Simulation summary

ordered W0.25Mo0.75Se2 (P-6m2, No. 187), -1.5% uniaxial strain along [11-20] / r2SCAN+D3(BJ) / volume 20 Å³/atom
PdSiS3 (C2/m) / r2SCAN+rVV10 / volume 21 Å³/atom
MgS3Si (R-3, No. 148) / r2SCAN+D3(BJ) / volume 18 Å³/atom
K2NaNbO4 (I-4, No. 82) / DFT (PBEsol) / volume 19 Å³/atom
corundum vanadium sesquioxide (R-3c, No. 167), -1% biaxial strain in the (11-20) plane / HSE06 hybrid DFT (remark: doubtful: it relaxed to a cell whose proportions differ from the given one's by over 8%) / volume 10 Å³/atom; vs experiment: unstrained V2O3 (R-3c): volume = 9.86 Å³/atom (diffraction)
BaHPSr (P63mc, No. 186) / rev-vdW-DF2 / volume 29 Å³/atom
lanthanum tantalate (I41/a, No. 88), at 1.5 GPa / r2SCAN+D3(BJ)-ATM / volume 14 Å³/atom; vs experiment: LaTaO4 (Cmc21) at ambient pressure: volume = 13.70 Å³/atom (diffraction)
BaCuSb (Cmcm, No. 63) / DFT (PBEsol) / volume 28 Å³/atom
C14 Be2V (P63/mmc, No. 194) / HSE06 hybrid DFT / volume 9 Å³/atom
ordered SnS0.5Te0.5 (Cm, No. 8) / mBEEF / volume 29 Å³/atom
Ag2Cu3Ir (P2/m, No. 10) / SCAN+rVV10 / volume 13 Å³/atom
LuC3O6H3 (R3m) / vdW-DF-C09 / volume 9 Å³/atom